DFT results

Task: estimate the PBE+D3(BJ) result for SSeTa [P3̄m1] (P-3m1 order with 25% unlike pairs).
Answer: volume 19.8 Å³ per atom

Task: estimate the PET-MAD-S 1.6 (machine-learned potential) result for ordered W₀.₂₅Mo₀.₇₅N [C2/m] (+1.2% biaxial strain in the (100) plane).
Answer: volume 10.1 Å³ per atom

Q: What does CHGNet 0.3.0 (machine-learned potential) give for F₆MnNaV [P4₂nm] (+1% biaxial strain in the (001) plane)?
A: The volume is 13.6 Å³ per atom.

Task: estimate the GGA-PBE result for titanium monosilicide (TiSi) [Pm3̄m] (at 1.5 GPa).
Answer: volume 14.9 Å³ per atom

Task: estimate the MACE-MPA-0 (machine-learned potential) result for CuGeO₂ [P4/nmm].
Answer: volume 14.9 Å³ per atom

Task: estimate the GGA-PBE result for P₄PrRbV₄ [P4/mmm].
Answer: volume 19.4 Å³ per atom

Q: What does r2SCAN+SOC give for tetragonal zirconium dioxide?
A: The volume is 11.3 Å³ per atom.
When ZrO2 (P42/nmc) is measured, the volume is 11.16 Å³/atom (diffraction).

Task: estimate the GGA-PBE result for AlKO₆Zr₂ [Amm2].
Answer: volume 18.6 Å³ per atom

Q: What does GGA-PBEsol give for Sr2ZrTiO6 [Fm-3m] (+3% uniaxial strain along [111])?
A: The volume is 13.0 Å³ per atom.

Q: What does MACE-MPA-0 (machine-learned potential) give for Mn₃O₇Zn [R3̄] (+1% biaxial strain in the (0001) plane)?
A: The volume is 11.5 Å³ per atom.

Q: What does GGA-PBE give for CrVO4-type ferric vanadate (remark: not the ground state)?
A: The volume is 12.4 Å³ per atom.
Experiment gives FeVO4 (Cmcm) a volume of 11.86 Å³/atom (diffraction).

Task: estimate the CHGNet 0.3.0 (machine-learned potential) result for D022 Pt₃V [I4/mmm].
Answer: volume 15.0 Å³ per atom
In the lab, it shows a volume of 14.58 Å³/atom (diffraction).

Q: What does MACE-MPA-0 (machine-learned potential) give for CoFe₂Ni [Pmmm] (+3% biaxial strain in the (100) plane)?
A: The volume is 11.9 Å³ per atom.

Task: estimate the PET-MAD-S 1.6 (machine-learned potential) result for Ag₃Pd₃Sn₂ [Pmm2] (-2.4% biaxial strain in the (100) plane).
Answer: volume 16.9 Å³ per atom

Q: What does GGA-PBE give for ordered Si₃.₅Ge₁.₅C₂ [R3m] (-2.25% biaxial strain in the (0001) plane)?
A: The volume is 13.7 Å³ per atom.

Task: estimate the GGA-PBE result for AlGa₂LuO₆ [R3] (R3 order with 54% unlike pairs).
Answer: volume 10.6 Å³ per atom

Task: estimate the MACE-MPA-0 (machine-learned potential) result for Pd4GeSi [P-6m2].
Answer: volume 14.9 Å³ per atom

Q: What does GGA-PBEsol give for ordered AlP₀.₅Sb₀.₅ [R3m]?
A: The volume is 24.6 Å³ per atom.

Task: estimate the r²SCAN result for BiO₄Se₂Y₃ [Amm2] (-1% biaxial strain in the (010) plane).
Answer: volume 17.6 Å³ per atom

Q: What does GFN1-xTB (tight binding) give for BN [P-6m2] (-3% biaxial strain in the (0001) plane)?
A: The volume is 8.8 Å³ per atom.
In the lab, unstrained BN (F-43m) shows a volume of 5.91 Å³/atom (diffraction).

Task: estimate the PET-MAD-S 1.6 (machine-learned potential) result for CaCuZn₄ [Cmmm] (+1.5% biaxial strain in the (001) plane).
Answer: volume 16.8 Å³ per atom

Q: What does DFT-LDA give for AlAs₂B [R3m]?
A: The volume is 17.8 Å³ per atom.

Q: What does LDA+U give for 2H-silver gallium oxide?
A: The volume is 11.5 Å³ per atom.
In the lab, AgGaO2 (Pna21) shows a volume of 13.59 Å³/atom (293 K, diffraction).

Task: estimate the PW91 result for half-Heusler YNiBi [F-43m].
Answer: volume 22.7 Å³ per atom

Q: What does GGA-PBEsol give for InGaAsSb [Pmm2]?
A: The volume is 28.4 Å³ per atom.

Task: estimate the r²SCAN result for CN₃Nb₃Ti [P4/mmm].
Answer: volume 10.6 Å³ per atom

Q: What does PET-OMAD-S (machine-learned potential) give for SnGe [Imm2] (-0.5% biaxial strain in the (001) plane)?
A: The volume is 28.3 Å³ per atom.

Task: estimate the vdW-DF-C09 result for ordered In₀.₇₅Ga₀.₂₅P₀.₇₅Sb₀.₂₅ [Pm].
Answer: volume 26.8 Å³ per atom

Task: estimate the r²SCAN result for GaN₆Sc₄Y [Cm] (+0.5% biaxial strain in the (100) plane).
Answer: volume 11.9 Å³ per atom

Task: estimate the MACE-MPA-0 (machine-learned potential) result for FeSi-type RuSi [P213].
Answer: volume 13.2 Å³ per atom

Task: estimate the GGA-PBE result for cubic barium zirconate (at 1.5 GPa).
Answer: volume 15.1 Å³ per atom
In experiments on BaZrO3 (Pm-3m) at ambient pressure, the volume is 14.73 Å³/atom (diffraction).

Q: What does optB88-vdW give for AlInAu2Sb4 [P222]?
A: The volume is 25.5 Å³ per atom.